{"formula": "cubic intermetallic TaFe", "sg": "Pm3̄m", "case": "ferromagnetic alignment", "xc": "WC", "atomic volume [A^3/atom]": 14.0}
{"formula": "Ti2Mo3", "sg": "R-3m", "xc": "HSE03", "atomic volume [A^3/atom]": 15.6}
{"formula": "monoclinic barium gold hafnium sulfide Ba₂Au₂HfS₅", "sg": "C2/m", "xc": "r2SCAN+rVV10", "remark": "doubtful: this method may have relaxed the cell to another structure than the given one", "atomic volume [A^3/atom]": 23.3}
{"formula": "β-silver bismuth selenide", "expt.": "volume 24.77 Å³/atom (diffraction)", "xc": "MACE-MPA-0 (machine-learned potential)", "atomic volume [A^3/atom]": 25.3}
{"formula": "monoclinic lanthanum yttrium oxide La₇YO₁₂", "sg": "Pm", "case": "(001) biaxial strain, ε = -1.6%", "xc": "PET-OMat-S (machine-learned potential)", "atomic volume [A^3/atom]": 15.5}
{"formula": "monoclinic Ba₂YInAg₂S₂Se₄", "sg": "C2/m", "case": "-0.75% strain applied along the [100] axis", "xc": "r2SCAN", "atomic volume [A^3/atom]": 25.7}
{"formula": "SnAl2GeP4", "sg": "Amm2", "case": "Amm2 order with 0% unlike pairs", "xc": "PBEsol", "atomic volume [A^3/atom]": 20.7}
{"formula": "C40 VSi2", "sg": "P6222", "case": "-2% uniaxial strain along [0001]", "expt.": "unstrained VSi2 (P6422): volume 12.82 Å³/atom (diffraction)", "xc": "PET-OMat-S (machine-learned potential)", "atomic volume [A^3/atom]": 12.7}
{"formula": "tetragonal Cd₂PbSiAs₄", "sg": "I4̄2m", "xc": "PET-MAD-S 1.6 (machine-learned potential)", "atomic volume [A^3/atom]": 26.9}
{"formula": "CoCu4In", "sg": "F-43m", "case": "+0.8% biaxial strain in the (001) plane", "xc": "r2SCAN", "remark": "doubtful: the cells may be in different spin or electronic states, so their differences needn't come from the stated change", "atomic volume [A^3/atom]": 13.3}
{"formula": "tetragonal intermetallic MgCo₂In", "sg": "P4/mmm", "xc": "mBEEF", "atomic volume [A^3/atom]": 13.9}
{"formula": "monoclinic ordered WSe₁.₂₅Te₀.₇₅", "sg": "Cm", "xc": "PET-OMat-S+D3(BJ) (machine-learned potential)", "atomic volume [A^3/atom]": 21.8}
{"formula": "cubic NaSrHfBiO₆", "sg": "F4̄3m", "xc": "AM05", "atomic volume [A^3/atom]": 13.9}
{"formula": "Ca2CuF8", "sg": "C2/m", "xc": "SevenNet-0 (machine-learned potential)", "atomic volume [A^3/atom]": 13.5}
{"formula": "rhombohedral titanium tin platinum sulfide TiSnPtS₆", "sg": "R3", "case": "(0001) biaxial strain, ε = +1%", "xc": "rev-vdW-DF2", "atomic volume [A^3/atom]": 20.9}
{"formula": "HfMoPtS6", "sg": "P3m1", "xc": "LDA", "atomic volume [A^3/atom]": 18.1}
{"formula": "orthorhombic intermetallic Mg₅Ir₆Al", "sg": "Immm", "xc": "r2SCAN", "atomic volume [A^3/atom]": 14.5}
{"formula": "orthorhombic intermetallic Fe₆Pt₅Ni", "sg": "Immm", "case": "(100) biaxial strain, ε = -1%", "xc": "SevenNet-0 (machine-learned potential)", "atomic volume [A^3/atom]": 13.4}
{"formula": "trigonal niobium chromium aluminum carbide Nb₃CrAl₂C₂", "sg": "P3m1", "xc": "HSE12s", "atomic volume [A^3/atom]": 13.4}
{"formula": "rhombohedral GeSbTe₃", "sg": "R3m", "case": "(0001) biaxial strain, ε = +4.5%", "xc": "rev-vdW-DF2", "atomic volume [A^3/atom]": 30.3}
{"formula": "trigonal Ca₃Sc₃Sn₂TaO₁₄", "sg": "P321", "xc": "r2SCAN", "atomic volume [A^3/atom]": 14.1}
{"formula": "trigonal intermetallic Fe₃Co₂Ni₅", "sg": "P3m1", "xc": "EAM (force field)", "atomic volume [A^3/atom]": 11.2}
{"formula": "SrCdO2", "sg": "P4/mmm", "xc": "PBEsol", "atomic volume [A^3/atom]": 14.9}
{"formula": "monoclinic CaOF", "sg": "C2/m", "case": "(001) biaxial strain, ε = +2.4%", "xc": "HSE06", "atomic volume [A^3/atom]": 13.5}